Calculated properties

Compound; Symmetry; System; Theory; Remark; Result; experiment
rock-salt barium monoselenide; Fm-3m; on the r2SCAN+rVV10 structure; r2SCAN+rVV10 with independent particles and HSE06's gap, where absorption reaches 1 per μm; by direct transitions alone, 0.23 eV above the indirect gap; calculated optical bandgap (E_g^opt) 3.04 eV; band gap = 3.42 eV (NaCl type, single crystal, 2 K, indirect, X conduction band to Γ valence band)
LiCuVO4; Imma; -; HSE06+D3; -; formation energy -1.9 eV per atom; -
trirutile cobalt(II) tantalate; -; -; DFT-HSE06; -; calculated bandgap 4.0 eV; optical gap = 3.22 eV (taking the gap as direct, at an unstated temperature, by diffuse reflectance, on a powder)
C14 NbFe2; -; -; PBE0; -; "lattice constant a 4.961 Å; length of lattice vector c 8.056 Å"; a = 4.834, c = 7.88 Å (hexagonal)
CaV2O6; C2/m; on the r2SCAN structure; CAM-B3LYP; -; calculated bandgap 7.7 eV; -
Mn3Si; Fm-3m; -; DFT-r2SCAN; -; lattice constant a 5.647 Å; a = 5.715 Å (diffraction)
paramelaconite (Cu4O3); -; -; r2SCAN+rVV10; -; E_coh 4.24 eV per atom; -
corundum-type Ti2O3; R-3c; -; r2SCANh; -; B_0 203 GPa; bulk modulus = 207.63 GPa (α-Al2O3 type, 296 K, adiabatic, Hill average of single-crystal constants, ultrasonic pulse)
Ni3Ti-type HfPd3; -; -; DFT-r2SCAN; -; cell volume per atom 16 Å3/atom; volume = 15.57 Å³/atom (diffraction)
atokite (Pd3Sn); -; -; optB86b-vdW; -; lattice constant a 4.005 Å; a = 3.97 Å (cubic (fcc))
rock-salt PbTe; Fm-3m; -; PBE0; -; B_0 43 GPa; bulk modulus = 41.1 GPa (single crystal, 303.2 K, from single-crystal elastic constants)
cubic thorium oxide; Fm-3m; -; DFT-HSE06; -; lattice constant a 5.585 Å; a = 5.6 Å
NaBrO3; P213; -; vdW-DF2; -; calculated bandgap 4.0 eV; optical gap = 4.85 eV (single crystal, fundamental absorption, indirect transitions, optical absorption)
cubic caesium sodium bismuth chloride; Fm-3m; -; B3LYP; -; calculated bandgap 5.0 eV; optical gap = 3.1 eV (powder, diffuse reflectance)
CaAl2Si2O7(OH)2·H2O; Cmcm; -; optB86b-vdW; -; calculated smallest direct band-gap energy E_g,dir 5.29 eV; -
FeCr2O4; Fd-3m; -; BEEF-vdW; -; cell volume per atom 11 Å3/atom; volume = 10.50 Å³/atom (diffraction)
orthorhombic Ba3Gd2P4S16; Pbcn; -; RPBE; -; formation energy -1.1 eV per atom; -
rhombohedral neodymium aluminum oxide; R-3c; -; HSEsol; -; cell volume per atom 10 Å3/atom; volume = 10.69 Å³/atom (diffraction)
orthorhombic iron disilicide; -; -; DFT-PBEsol; -; net magnetic moment μ 0.0 Bohr magnetons per atom; -
HoN; Fm-3m; -; PBE0; -; lattice constant a 4.850 Å; a = 4.875 Å (NaCl type)
hexagonal MnPtGa; P63/mmc; -; DFT (LDA); -; cell volume per atom 14 Å3/atom; volume = 15.08 Å³/atom (diffraction)
rock-salt NaCl; Fm-3m; -; DFT (LDA); -; ε_s 5; static permittivity = 5.9
monoclinic RbInS2; C2/c; on the r2SCAN+rVV10 structure; G0W0@HSE06; -; calculated bandgap 4.2 eV; -
trigonal Se; P3221; -; r2SCANh; -; calculated bandgap 2.0 eV; band gap = 1.8 eV (0 K)